Computed values

formula	symmetry	system	functional	average volume per atom [Å^3/atom]	observed
Li4NbO4	I4/m	+3% uniaxial strain along [100]	PET-MAD-S 1.6 (machine-learned potential)	11	-
intermetallic Mn₃Ni₃Sn₂	Amm2	biaxially strained by -1.2% in the (001) plane	DFT (PBEsol)	13	-
PbOSe	P2₁3	-	r2SCAN meta-GGA	20	-
theta-Ni2Si	P63/mmc	-	DFT (PBE)	11	volume = 10.51 Å³/atom (diffraction)